| Crystal | Symmetry | Method | Remark | Energy of formation [eV per atom] | expt. |
|---|---|---|---|---|---|
| Cs₂MgPbSe₄ | #121 | PET-OMAD-S (machine-learned potential) | - | -0.87 | - |
| TiPtS₃Te | #156 | r²SCAN | doubtful: it includes the strain energy of another functional's geometry | -0.90 | - |
| FePt | #51 | r²SCAN | - | -0.28 | FePt (P4/mmm): formation enthalpy -45.9 kJ/mol (give or take 0.02) |
| Co₄FeNi₃ | #229 | LDA | - | 0.14 | - |
| Ni₂Sn | #59 | PET-OMat-S (machine-learned potential) | - | -0.08 | - |
| ZrWSn₂S₈ | #12 | GGA-PBEsol | - | -0.70 | - |
| Ba₅MgS₆ | #12 | GGA-PBEsol | - | -1.95 | - |
| BiInS3 | P21/m | LDA | doubtful: it includes the strain energy of another functional's geometry | -0.55 | - |
| TaNb₂ | #65 | HSE | - | 0.00 | - |
| Ni₃In₂Sn | #191 | SCAN+rVV10 | - | -0.23 | - |
| CdSn3O4 | Amm2 | HSE | doubtful: it includes the strain energy of another functional's geometry | -1.10 | - |
| NaIrS₂ | #164 | GGA-PBEsol | - | -0.74 | - |